Experiment gives Cu3SbSe4 (I-42m) a volume of 22.59 Å³/atom (diffraction). MACE-MPA-0 (machine-learned potential) gives Cu3SbSe4 (I-42m) a cell volume per atom of 23.6 Å³/atom. DFT-PBEsol predicts that Zn2SSe (Pmn21) has a cell parameter a of 3.879 Å, a b lattice parameter of 6.728 Å, a cell parameter along the c axis of 6.368 Å, a theoretical density of 4.831 g/cm^3 and a mean nearest-neighbor separation of 2.349 Å. PBE+U predicts that CrPS4 (C2/m) (spins ferromagnetic) has a magnetic moment per atom of 0.50 Bohr magnetons per atom. DFT-PBE predicts that CoFePtNi (Pmmm) has a formation energy of -0.15 eV/atom.